Computed values

| crystal | space group | case | functional | remark | result | lab value |
|---|---|---|---|---|---|---|
| Ca1 I6 Sr2 | - | neutral vacant Sr site (Va_Sr) in a sheet, supercell size: 45 atoms | LDA | - | net magnetic moment of the simulation cell (spin only) 2 μ_B; largest atomic spin magnetic moment 0.460 μ_B | - |
| wurtzstannite Cu2HgGeS4 | - | Ga atom occupying a Ge lattice site (Ga_Ge), 1 out of 4 | r²SCAN | - | a 7.680 angstrom; b 6.555 angstrom; length of lattice vector c 6.326 angstrom; mean dopant-site bond length (CN = 4) 2.282 angstrom; relative variation of the volume per atom 0.022 % | - |
| CdCl2-type CdBr2 | - | - | HSE06@PBE | - | calculated lowest direct band-gap energy E_dir 4.053 eV | optical gap = 4.96 eV (lowest exciton absorption band) |
| Al3 Cu1 Ru1(110) | I4mm | slab thickness = 8.8 Å | r2SCAN+rVV10 | doubtful: it includes the strain energy of another functional's geometry | surface energy 1.60 J/m² | - |
| Mn1 Ni5 | - | (10-10) slab, approximately 7 Å in thickness, {11-20}-oriented in the parent hexagonal frame, cobalt in place of the outermost nickel | HSE06 | - | density of electronic states g(E) within roughly 0.2 eV on either side of the Fermi level 0.275 states/eV per atom; DOS spin polarization near EF -24.85 %; largest atomic spin magnetic moment 3.818 μ_B | - |
| Ag1 Pb2 S4 Y1 | P2/m | - | PBEsol | - | θD^el 235.8 K | - |
| Ti3PtSe6 | R-3 | - | vdW-DF2 | doubtful: the average over energy may be far from the value at the Fermi level itself, and can even change the other way | density of electronic states g(E) within roughly 0.4 eV on either side of the Fermi level 0.584 states/eV per atom | - |
| Ag2 Ba2 Co1 O2 Se2 | I4/mmm | - | PBEsol+DMFT | - | largest lasting magnetic moment of any d shell in the paramagnetic regime 2.684 μ_B; maximum instantaneous local moment of a d shell 2.739 μ_B | - |
| Mg4 Ni1 O5(100) | C2/m | slab thickness = 8.6 Å | PBEsol | - | electron work function 4.15 eV | - |
| Ru1 Ta5(100) | C2/m | slab thickness = 9.7 Å | optB86b-vdW | - | density of electronic states g(E) within roughly 0.2 eV on either side of the Fermi level 1.033 states/eV per atom | - |
| C1 Ti2 V1(11-20) | P6_3/mmc | slab thickness = 4.4 Å | PBEsol | - | density of electronic states g(E) within roughly 0.2 eV on either side of the Fermi level 0.860 states/eV per atom | - |
| beta-Po(0001) | - | slab thickness = 12.6 Å | r²SCAN | doubtful | surface energy 0.47 J/m² | - |
| Ca3 Ga9 Zn2 | C2/m | Ba atom occupying a Ca lattice site (Ba_Ca) (12-fold site), 1 out of 6 | optB88-vdW | doubtful: it includes the strain energy of another functional's geometry | ΔE_sub 0.10 eV | - |
| Mg3VRh4 | P4/mmm | - | PBEsol | - | density of electronic states g(E) within roughly 0.2 eV on either side of the Fermi level 0.663 states/eV per atom; DOS spin polarization near EF 10.08 %; arithmetic mean of the Voigt and Reuss shear moduli 64.21 GPa; Young's modulus (Voigt–Reuss–Hill average) 167.9 GPa; second-order elastic constant C11 205.5 GPa; second-order elastic constant C12 128.1 GPa | - |
| Se10 Sn1 Zr4 | C2/m | isolated sheet, 2 layers thick | HSE12s | - | electron affinity 5.39 eV | - |
| Cu3 Ni8 | C2/m | - | HSE06 | - | calculated band-gap energy 0.00 eV | - |
| ilmenite-type ZnGeO3 | - | Au atom occupying a Zn lattice site (Au_Zn), 1 out of 8 | SOGGA | doubtful: it includes the strain energy of another functional's geometry | ΔE_sub 5.11 eV | - |
| Sc12FeAl3 | P4/mmm | neutral Fe-on-Al antisite (site 2 of 2), 32-atom cell | r²SCAN | doubtful | density of electronic states g(E) within roughly 0.4 eV on either side of the Fermi level 1.010 states/eV per atom; DOS spin polarization near EF 29.22 %; net magnetic moment of the simulation cell (spin only) 3.127 μ_B | - |
| H3 Pu1 | P6_3/mmc | Y atom occupying a Pu lattice site (Y_Pu), 1 out of 6 | r²SCAN | not the ground state | density of electronic states g(E) within roughly 0.4 eV on either side of the Fermi level 0.298 states/eV per atom; DOS spin polarization near EF 94.97 %; net magnetic moment of the simulation cell (spin only) 24.98 μ_B; largest atomic spin magnetic moment 4.916 μ_B | - |
| F6 Na2 Zr1 | P-31m | neutral Zr self-interstitial (Zr_i), 27-site supercell, all Δμ = 0 relative to the elemental phases | r²SCAN | - | formation enthalpy 3.69 eV | - |
| As1 Nb4 Ni1 | P4/mcc | neutral As antisite on the Ni site (As_Ni), supercell size: 24 atoms | r2SCAN+rVV10 | - | density of electronic states g(E) within roughly 0.4 eV on either side of the Fermi level 0.748 states/eV per atom | - |
| Al1 Co2 Mn1 | P4/mmm | - | PBEsol+DMFT | - | largest lasting magnetic moment of any d shell in the paramagnetic regime 3.180 μ_B; maximum instantaneous local moment of a d shell 3.415 μ_B | - |
| Au1 Cd1 K1 Se2 | P-1 | - | HSE06 | - | calculated widest DOS gap near the Fermi level EF 2.571 eV; calculated energy of the lowest unoccupied state relative to the highest occupied state 2.571 eV | - |
| Ag1 Au2 Cd3 Y3 | P-62m | - | SCAN | - | calculated band-gap energy 0.00 eV | - |